{"compound": "In2Al2NP3", "space_group": "P3m1, No. 156", "system": "(11-20) surface plane, 3.8 Å thin film", "method": "DFT-PBEsol", "CBM depth below vacuum [eV]": 3.61}
{"compound": "Zn4N2HF", "space_group": "F222", "method": "r²SCANh", "remark": "doubtful: it includes the strain energy of another functional's geometry", "E_mix (ref. Zn2NF and Zn2NH, both I41/amd) [meV atom⁻¹]": 9.633}
{"compound": "Mg6Rh2Pd", "space_group": "P-3m1, No. 164", "system": "(0001) surface plane, 16.9 Å thin film", "method": "DFT (LDA)", "density of states within about 0.2 eV of the Fermi energy [states/eV per atom]": 0.332}
{"compound": "orthorhombic BeSiN2", "space_group": "Pna21, No. 33", "system": "tellurium-for-beryllium substitution (Te_Be), 1 out of 8", "method": "DFT-HSE06", "substitution energy [eV]": 11.08}
{"compound": "La3RuTe", "space_group": "C2/m", "system": "(010) surface, 8.6 Å film", "method": "N12", "work function Φ [eV]": 2.57}
{"compound": "TaWS3Se", "space_group": "Pm, No. 6", "system": "neutral sulfur monovacancy (V_S) (site 2 of 6), 24-atom host supercell, chemical potentials taken from the elemental phases", "method": "DFT-r2SCAN", "remark": "doubtful: it includes the strain energy of another functional's geometry", "ΔEf [eV]": 2.91}
{"compound": "InGa3PSb3", "space_group": "P1, No. 1", "system": "(010) surface plane, 8.5 Å thin film", "method": "DFT-PBEsol", "surface energy per unit area [J/m2]": 0.47}
{"compound": "wolframite-type GaTaO4", "system": "phosphorus-for-gallium substitution (P_Ga), 1 out of 4", "method": "DD-r²SCANH", "calculated largest spacing between adjacent energy levels near the Fermi level [eV]": 3.384, "calculated energy of the lowest unoccupied state relative to the highest occupied state [eV]": 3.384, "lab value": "undoped GaTaO4 (P2/c): band gap = 4.61 eV (powder, diffuse reflectance)"}
{"compound": "Mg3Cd2ZnSe6", "space_group": "P3m1, No. 156", "system": "neutral cadmium monovacancy (V_Cd) (site 2 of 2), 48 atoms per supercell", "method": "DFT-r2SCAN", "average outward displacement of the defect's nearest neighbors [Å]": -0.149, "largest displacement of a host atom [Å]": 0.201}
{"compound": "Ag6Cu", "space_group": "R-3, No. 148", "method": "EAM (force field)", "mean atomic volume [Å^3/atom]": 16.5}
{"compound": "Li2MnF5", "space_group": "C2/c, No. 15", "system": "neutral fluorine monovacancy (V_F) (next to 2 Li and 1 Mn), 32 atoms per supercell", "method": "DFT-r2SCAN", "M_tot per cell [Bohr magnetons]": 1, "largest single-site spin moment (m_max) [Bohr magnetons]": 4.221}
{"compound": "Ag2ClBr", "space_group": "Fmm2, No. 42", "system": "(010) surface plane, 17.7 Å thin film", "method": "PBEsol+D3(BJ)", "CBM depth below vacuum [eV]": 4.52}
{"compound": "Cs2RbScF6", "space_group": "Fm-3m", "system": "(110) surface, 13.2 Å film", "method": "HISS+SOC", "calculated energy gap [eV]": 8.15}
{"compound": "GaAlAsSb", "space_group": "Cm", "method": "r²SCAN+D3(BJ)", "density of states within about 0.2 eV of the Fermi energy [states/eV per atom]": 0.328, "mean Fermi speed [10⁵ m/s]": 10.07}
{"compound": "Pt3In8Ga", "space_group": "Pm-3m, No. 221", "method": "rev-vdW-DF2", "calculated energy gap [eV]": 0.00}
{"compound": "Ti2MoAu", "space_group": "P4/mmm, No. 123", "system": "(110) surface plane, 11.3 Å thin film", "method": "WC", "remark": "doubtful: it includes the strain energy of another functional's geometry", "surface energy per unit area [J/m2]": 2.09}
{"compound": "Ca2Cu2AsSb", "space_group": "P-6m2", "system": "neutral Cu vacancy (next to 3 As), 24-atom cell, from the pure elements", "method": "DFT-HSE06", "remark": "doubtful: it includes the strain energy of another functional's geometry", "ΔEf [eV]": 0.37}
{"compound": "Nb2Co3Ag", "space_group": "Ama2, No. 40", "system": "(010) surface plane, 8.3 Å thin film", "method": "DFT-HSE06", "remark": "doubtful: it includes the strain energy of another functional's geometry", "surface energy per unit area [J/m2]": 2.04}
{"compound": "Sr2Rh5Zn5", "space_group": "Pmmm, No. 47", "system": "sodium-for-strontium substitution (Na_Sr) (next to 12 Rh and 6 Zn), 1 out of 4", "method": "DFT-HSE06", "density of states within about 0.4 eV of the Fermi energy [states/eV per atom]": 0.350}
{"compound": "CaTaNO2", "space_group": "I4/mcm", "method": "DFT-HSE06", "calculated min. direct gap [eV]": 2.448, "lab value": "CaTaNO2 (alloy, Pnma): band gap = 2.6 eV"}
{"compound": "CaAuInGa", "space_group": "C2/m, No. 12", "system": "(110) surface plane, 8.2 Å thin film", "method": "DFT-r2SCAN", "⟨dNN⟩ [Å]": 2.738, "vertical distance between the film's topmost and bottommost nuclei [Å]": 7.355, "shortest interatomic contact [Å]": 2.598}
{"compound": "CsCrVCl6", "space_group": "P312, No. 149", "system": "neutral chlorine monovacancy (v_Cl), 27 atoms per supercell", "method": "WC", "M_tot per cell [Bohr magnetons]": 19, "largest single-site spin moment (m_max) [Bohr magnetons]": 3.708}
{"compound": "YZnGa3", "system": "thin film exposing the (100) face, approximately 8 Å thick, with Sn on the outermost Ga sites", "method": "HSEsol", "remark": "doubtful", "density of states within about 0.2 eV of the Fermi energy [states/eV per atom]": 0.288}
{"compound": "Hf3FePt12", "space_group": "P4/mmm, No. 123", "system": "neutral iron-on-hafnium antisite defect (Fe_Hf) (site 1 of 2), 32-atom host supercell, chemical potentials taken from the elemental phases", "method": "DFT-r2SCAN", "ΔEf [eV]": 3.50}